Computed values

AuAg2SnBi (P3m1, no. 156), constrained to the AuIn2SnBi lattice
functional: r2SCAN+rVV10
calculated band gap: 0.00 eV

PbS (R3m, no. 160)
functional: WC
mean electron mass: 0.71 m_e
experiment: PbS (Fm-3m): electron mass 0.1 m_e

Cd5NiO6 (P31m, no. 157)
functional: TASK
net moment: 0.18 μB/atom

SbSeI (P63mc, no. 186)
functional: rev-vdW-DF2
hole mass (harmonic mean over directions): 0.802 m_e
shear modulus (Hill average): 12.21 GPa
Young's modulus (Hill average): 31.11 GPa
elastic constant C11: 52.61 GPa
elastic constant C12: 21.36 GPa

VSe (Pnma, no. 62)
functional: r2SCAN
density: 6.767 g/cm³
mean distance to the nearest neighbour: 2.447 Å
lattice constant a: 6.358 Å
lattice constant b: 3.366 Å
lattice constant c: 5.959 Å
mean distance from the V site to its 8 nearest neighbours: 2.595 Å

NiZrO3 (R-3, no. 148)
functional: vdW-DF-cx+U
net moment: 0.40 μB/atom

CoIn2 (Fddd), at 7.5 GPa
functional: HLE17
density of states within about 0.4 eV of the Fermi level: 0.756 states/eV per atom

Pd3Sb4 (C2/m, no. 12), at 7.5 GPa
functional: PET-MAD-S 1.6 (machine-learned potential)
volume: 20.0 Å³/atom

Ga2Zn2O5 (P-3m1, no. 164)
functional: GW (G0W0@PBE)
calculated band gap: 3.02 eV

RbRh3O6 (C2/m, no. 12)
functional: PET-OMat-S (machine-learned potential)
bulk modulus: 52 GPa

Ti8Fe6IrRh (I4/mmm, no. 139)
functional: PBEsol
volume: 13.0 Å³/atom

CoRuAl (I4mm, no. 107)
functional: PBEsol
net moment: 0.67 μB/atom

Zn2Sc3AlO8 (R-3m, no. 166)
functional: r2SCAN
calculated smallest direct gap: 3.870 eV

rock-salt TaC (Fm-3m), +0.8% biaxial strain in the (001) plane
functional: PBEsol
volume: 11.1 Å³/atom
experiment: unstrained TaC (Fm-3m): volume 11.04 Å³/atom (diffraction)

Ti2Pd3NiGe3 (Amm2, no. 38), under biaxial strain of +3% in the (001) plane, other dimensions fixed
functional: PBEsol
density of states within about 0.2 eV of the Fermi level: 1.012 states/eV per atom
energy relative to the unstrained cell: 26.78 meV/atom
mean in-plane stress, positive in tension: 9.400 GPa

Ta4Mo (R-3m)
functional: PBEsol
lowest optical phonon at the zone centre (negative if imaginary): 127.3 cm⁻¹

C5H10N2Te2 (C2/c, no. 15)
functional: PBEsol
remark: doubtful: it includes the strain energy of another functional's geometry
energy of formation: 0.00 eV/atom

beta-UCdO4, uniaxial [001] strain of +2.4%
functional: PBEsol
static permittivity: 16.2

Ba2La2CuAgO8 (Amm2, no. 38)
functional: PBEsol
energy of formation: -2.20 eV/atom

Ca2TaSnO6 (R3, no. 146)
functional: PBEsol
density: 5.975 g/cm³
mean distance to the nearest neighbour: 2.073 Å
lattice constant a: 5.637 Å
lattice constant c: 14.42 Å
mean distance from the Sn site to its 6 nearest neighbours: 2.245 Å

CoAu3 (I4/mmm)
functional: MACE-MPA-0 (machine-learned potential)
remark: not the ground state; without LO-TO splitting
top optical phonon: 150 cm-1

WMoS3Se, sheet, uniaxially strained in-plane by +2%, normal to a shortest lattice vector, remaining dimensions unchanged
functional: HSE06
lowest optical phonon at the zone centre (negative if imaginary): 126.6 cm⁻¹

CrCo (Pnma, no. 62), at 5 GPa
functional: optB86b-vdW
density of states within about 0.2 eV of the Fermi level: 1.166 states/eV per atom

CaN6 (Fddd, no. 70), -2.4% (100) biaxial strain
functional: PBEsol
calculated smallest direct gap: 3.278 eV

HfNb3N2 (P4mm, no. 99), constrained to the HfW3N2 lattice
functional: HSE06
calculated band gap: 0.00 eV

m-ZrO2, +2.25% shear deformation between [100] and [010]
functional: vdW-DF2
remark: doubtful
hole mass (harmonic mean over directions): 2.518 m_e

Pt2NiCoAl6 (P3m1)
functional: HSE06
energy of formation: -0.79 eV/atom

HfSeCl2 (R3m, no. 160)
functional: LDA
volume: 19.0 Å³/atom

HfTaAl (P63/mmc, no. 194)
functional: r2SCAN
energy of formation: -0.29 eV/atom

Ge5STe4 (R-3m, no. 166)
functional: MS2
volume: 24.2 Å³/atom

Rb2K2SnBi2 (R-3m, no. 166)
functional: PBEsol
density of states within about 0.2 eV of the Fermi level: 1.015 states/eV per atom

NaHg2GaS4 (I-42m, no. 121)
functional: N12-SX
calculated band gap: 1.79 eV